Computed values

[PBEsol+D3(BJ)] trigonal GaIn₅P₃As₃ (space group P3m1, #156): mean atomic volume = 25.0 Å^3/atom
[GGA-PBE] rhombohedral iron palladium (space group R3̄m, #166): mean atomic volume = 13.9 Å^3/atom
[GGA-PBE] CsCl-type caesium iodide (space group Pm3̄m, #221): mean atomic volume = 50.9 Å^3/atom [experiment: volume 47.62 Å³/atom (diffraction)]
[PET-OMat-S (machine-learned potential)] orthorhombic LaBCO (space group Pmmm, #47), biaxially strained by -1.5% in the (001) plane: mean atomic volume = 14.0 Å^3/atom
[PET-OMat-S (machine-learned potential)] fluoroperovskite caesium calcium fluoride: mean atomic volume = 19.2 Å^3/atom
[GGA-PBE] rhombohedral ScBiFe₂O₆ (space group R3, #146), spins antiparallel between neighbouring (0001) planes: mean atomic volume = 11.9 Å^3/atom
[r²SCAN] NiCO3 (space group R-3c), +2% uniaxial strain along [11-20]: mean atomic volume = 9.0 Å^3/atom [experiment: unstrained NiCO3 (R-3c): volume 9.05 Å³/atom (diffraction)]
[GGA-PBE] cubic PtPdSi (space group P4̄3m, #215): mean atomic volume = 15.7 Å^3/atom
[CHGNet 0.3.0 (machine-learned potential)] fcc iridium: mean atomic volume = 14.6 Å^3/atom [experiment: volume 14.15 Å³/atom (diffraction)]
[GGA-PBE] cubic perovskite lead(II) titanate, pressure: 5 GPa: mean atomic volume = 12.2 Å^3/atom [experiment: PbTiO3 (P4mm) at ambient pressure: volume 12.63 Å³/atom (diffraction)]
[PBE+D3(BJ)] trigonal In₃GaTe₂Se₂ (space group P3m1, #156): mean atomic volume = 31.1 Å^3/atom
[PET-OMAD-S (machine-learned potential)] tetragonal dipotassium disilicate (space group I4₁/a, #88): mean atomic volume = 16.4 Å^3/atom [experiment: K2Si2O5 (Cc): volume 15.15 Å³/atom (150 K, diffraction)]